DFT results

trigonal SnLuSbO$_6$ (#149) | HSE06 hybrid DFT | computed direct band gap: 4.81 eV
tetragonal RuBaSi (#129) | DFT (PBE) | ΔH$_f$: -0.56 eV atom⁻¹
1.4-micrometre layer of Al$_3$GaAs$_3$P containing 1 × 10¹⁵ dopant atoms per cubic centimetre | VASP (PBE) (remark: an upper limit) | log₁₀ J$_{tun}$ at breakdown: -20 A/cm²
Σ5(210) Cu boundary containing B and Nb solutes | DFT (PBE) | work of separation W$_{sep}$: 2.98 J m-2 | embrittling energy: -0.589 eV per solute | segregation energy of the least strongly bound solute atom: -2.06 eV | GB expansion δz: 0.951 Å
tetragonal NiZr$_2$ (#139), (001) face, non-spin-polarized | r2SCAN meta-GGA | surface energy σ: 2.05 J m-2
orthorhombic Pt$_4$Hf$_5$Sb (#59), non-spin-polarized | r2SCAN+rVV10 | V/N: 19.5 Å^3/atom
rhombohedral CuLaS$_2$ (#166) | r2SCAN+rVV10 | V/N: 29.2 Å^3/atom [experiment: CuLaS2 (P21/c): volume 20.70 Å³/atom (diffraction)]
monoclinic Tl$_3$SbO$_3$ (#14) | DD-r2SCANH with spin-orbit coupling | excess of the smallest direct bandgap over the fundamental bandgap at the DD-r2SCANH level: 0.00 eV